Simulation summary

crystal; space group; system; theory; remark; result; measured
Al6PAs4Sb; Pm; neutral Al vacancy (next to 3 As and 1 Sb), 24-atom cell; TPSS; doubtful; computed largest energy gap near the Fermi level 0.648 eV; -
Sr6SeTe5; C2/m, No. 12; -; DD-RSH-CAM; -; "computed largest energy gap near the Fermi level 3.002 eV; computed E_LUMO − E_HOMO 3.002 eV"; -
BeZn3Te4; P-43m, No. 215; Sb substituting for Te (SbTe), substituted fraction x = 1/16; SCAN+rVV10; -; "computed largest energy gap near the Fermi level 1.886 eV; computed E_LUMO − E_HOMO 0.000 eV"; -
MgIn2Se4; P-42m, No. 111; -; HSE; -; "computed largest energy gap near the Fermi level 2.044 eV; computed E_LUMO − E_HOMO 2.044 eV"; -
ordered Sc0.25In0.25Ga0.5N; C2/m, No. 12; neutral vacant Ga site (VGa), 32-atom supercell; AM05; doubtful: the moment doesn't fit the electron count, so bands are partly filled on this k-mesh; "computed largest energy gap near the Fermi level 1.604 eV; computed E_LUMO − E_HOMO 0.000 eV"; -
Sc2In3GaN6; Cm; -; DD-RSH-CAM; -; "computed largest energy gap near the Fermi level 2.209 eV; computed E_LUMO − E_HOMO 2.209 eV"; -
BaVF6; R-3m, No. 166; In substituting for vanadium (In_V), with 25% indium; GGA-PBEsol; -; "computed largest energy gap near the Fermi level 2.537 eV; computed E_LUMO − E_HOMO 0.000 eV"; -
AgCuCdSiTe4; I-4, No. 82; Au substituting for Cd (AuCd), substituted fraction x = 1/5; OFR2; -; "computed largest energy gap near the Fermi level 0.333 eV; computed E_LUMO − E_HOMO 0.000 eV"; -
FeZrBr6; C2/m, No. 12; -; r2SCAN+rVV10; doubtful; computed largest energy gap near the Fermi level 1.285 eV; -
CaLa2RuO6; P2_1/c, No. 14; -; r2SCANh; doubtful; computed largest energy gap near the Fermi level 1.545 eV; -
ordered ZnGe0.5Si0.5N2; Pm, No. 6; neutral Ge-on-Zn antisite (GeZn) (4-fold site), 32-atom supercell; r2SCAN+rVV10+SOC; -; "computed largest energy gap near the Fermi level 0.638 eV; computed E_LUMO − E_HOMO 0.447 eV"; -
ordered AlAs0.875Sb0.125; Cm, No. 8; -; RS-DDH; -; "computed largest energy gap near the Fermi level 1.673 eV; computed E_LUMO − E_HOMO 1.673 eV"; -
ordered GaP0.375As0.625; Cm, No. 8; N substituting for P (NP) (site 3 of 3), substituted fraction x = 1/6; HSE; -; "computed largest energy gap near the Fermi level 0.662 eV; computed E_LUMO − E_HOMO 0.662 eV"; -
GaPSe4; P-42c, No. 112; Te substituting for Se (TeSe), substituted fraction x = 1/32; HSE06+D3(BJ); -; "computed largest energy gap near the Fermi level 2.243 eV; computed E_LUMO − E_HOMO 2.243 eV"; -
Sb2OSSe; C2/m, No. 12; neutral vacant Se site (VSe), 30-atom supercell; B1WC; -; "computed largest energy gap near the Fermi level 1.387 eV; computed E_LUMO − E_HOMO 1.387 eV"; -
SrTcO3; C2/m, No. 12; Bi substituting for Tc (BiTc), substituted fraction x = 1/6; r²SCAN; -; computed largest energy gap near the Fermi level 0.643 eV; -
2H-AgAlO2; -; Nb substituting for Ag (NbAg), substituted fraction x = 1/8; HSE; -; "computed largest energy gap near the Fermi level 0.349 eV; computed E_LUMO − E_HOMO 0.349 eV; total magnetization of the cell 2 μB; maximum site-projected spin moment 0.847 μB"; undoped AgAlO2 (β, cristobalite type): band gap = 2.95 eV
La2ZnCrO6; R-3; Ga substituting for Zn, 1 in 4; HSE; doubtful; computed largest energy gap near the Fermi level 1.546 eV; -
NaP4N7; C2/c, No. 15; -; HSE; -; "computed largest energy gap near the Fermi level 5.812 eV; computed E_LUMO − E_HOMO 5.812 eV"; -
HfSe3; P2_1/m, No. 11; -; HSE; -; "computed largest energy gap near the Fermi level 0.975 eV; computed E_LUMO − E_HOMO 0.975 eV"; optical gap = 1.02 eV (ZrSe3 type, diffuse reflectance spectroscopy)
chalcopyrite ZnSnAs2; -; Hf substituting for Sn (HfSn), substituted fraction x = 1/8; HSE; -; "computed largest energy gap near the Fermi level 1.023 eV; computed E_LUMO − E_HOMO 1.023 eV"; undoped ZnSnAs2 (I-42d): band gap = 0.7 eV (polycrystal, thermal gap from Arrhenius slope of high-temperature conductivity)
KBiSe2; R3m; neutral Bi vacancy, 28-atom cell; PBEsol+D3; -; "computed largest energy gap near the Fermi level 1.512 eV; computed E_LUMO − E_HOMO 0.000 eV"; KBiSe2 (R-3m): optical gap = 1.09 eV (at room temperature, by diffuse reflectance, on a powder)
monoclinic WO3; P2_1/c, No. 14; Ti substituting for W (TiW) (site 2 of 2), substituted fraction x = 1/8; HSE; doubtful; computed largest energy gap near the Fermi level 1.900 eV; undoped WO3 (P21/c): band gap = 2.7 eV (indirect)
orthorhombic AgCNS; Pnnm; Au substituting for Ag, 1 in 8; r²SCAN; -; "computed largest energy gap near the Fermi level 2.926 eV; computed E_LUMO − E_HOMO 2.926 eV"; AgCNS (C2/c): band gap = 3.4 eV (powder, nanostructure, diffuse reflectance)